Computed values

crystal & symmetry & case & method & result & experiment \\
\hline
2H-SnS2 & P-3m1 & - & r²SCAN+rVV10 & G-modulus 23 GPa; Young's modulus (Y) 56 GPa & - \\
Sr2CeO4 & Pbam & - & derived from HSE06, and from the study of self-trapping (r²SCAN+rVV10, with the carrier's self-interaction removed), with any spin-orbit correction & calculated band gap (including any spin-orbit correction) minus the self-trapped hole level depth 3.11 eV & - \\
TaZr4Ge4 & P41 & - & r2SCAN & density 8.29 g/cm3; E_compound − E_competing phases 25 meV atom⁻¹; E_coh per atom 5.98 eV/atom; electronic DOS g(EF) 0.40 per eV per atom & - \\
Sc2O3 & R-3c & no spin & r2SCAN & average volume per atom 11.7 Å3/atom & Sc2O3 (Ia-3): volume 11.89 Å³/atom (296 K, diffraction) \\
Hf3Rb2Te6 & C2/m & - & PBEsol & G-modulus 17 GPa; Young's modulus (Y) 44 GPa & - \\
Sn8GeS8C7N8F8 & Cm & ISPIN = 1 & HSE06+D3 & calculated direct band gap 3.08 eV; density 3.44 g/cm3 & - \\
W2Sr3O9 & C2/c & Zn in an interstitial position & r²SCAN, against HSE06's band edges & min(ET − EV, EC − ET) for the deepest defect level 0.78 eV & - \\
Tm2GeS & R-3m & - & r2SCAN & formation energy from the elements -1.66 eV/atom & - \\
AlSc2Si & Amm2 & - & r²SCAN+rVV10 & formation energy from the elements -0.67 eV/atom & - \\
ScAlN2 & Pna21 & - & HSE06 with spin-orbit coupling where it matters, over all directions & electron effective mass m* 1.33 m_e & - \\
Au2Pd7Ta3 & I4/mmm & - & r2SCAN & bulk modulus 225 GPa & - \\
Al16SbAs15S48 & Cm & - & optB86b-vdW & average volume per atom 21.6 Å3/atom & - \\
BePd6Sb2 & P-62m & (10-10) facet & BEEF-vdW, on RPBE's structures & E_ads(H) from BEEF-vdW -0.14 eV; E_ads(S) from BEEF-vdW -0.98 eV; hydrogen adsorption energy minus sulfur adsorption energy with the BEEF-vdW functional 0.84 eV & - \\
TaTiN & P2/m & - & r2SCAN & G-modulus 149 GPa; Young's modulus (Y) 374 GPa & - \\
RuAl3 & P42/mnm & (100) surface & r²SCAN+rVV10 & surface energy 2.01 J m-2 & - \\
Pt2Ni9Sb & P-3m1 & - & r2SCAN & maximum magnetic moment on an individual atom 0.69 μ_B; saturation magnetic polarisation Js 0.49 T; magnitude of the spin polarisation of the Fermi-level density of states 64 %; energy by which FM order is favored over the best competing order 34 meV per magnetic atom & - \\
Al9In8BiAg18O36 & P-3m1 & - & r²SCANh & calculated Eg 1.82 eV & - \\
Ba2ZnUO6 & Fm-3m & - & r2SCAN & magnetic moment 0.00 μB per atom & - \\
Zn5Ag5Mg2 & C2/m & - & r²SCAN+rVV10 & average volume per atom 15.8 Å3/atom & - \\
Ac5BaTe8 & I-4 & - & r²SCAN+rVV10 & average volume per atom 35.8 Å3/atom & - \\
Al4Cu15Ge & P4/mmm & - & r2SCAN & spin polarization of the current (negative for minority spin) 0.00 %; minimum directional plasma frequency 6.90 eV; maximum plasma frequency over all directions 7.76 eV; ρλ product 8.8 10⁻¹⁶ Ω m²; minimum ρλ over the transport axes 8.2 10⁻¹⁶ Ω m²; ρ × λ (worst-case axis) 10.1 10⁻¹⁶ Ω m² & - \\
NbBiO4 & Cmc21 & - & G0W0 with spin-orbit coupling & calculated Eg 3.58 eV & NbBiO4 (phase not stated): band gap 3.5 eV \\
MgGa2SiN4 & Pmn21 & elements: metals & r2SCAN & energy cost of the most favourable interchange of two atoms of different species 0.56 eV & - \\
Zn2GeSe4 & I-42m & - & HSE06 & calculated direct band gap 2.54 eV & - \\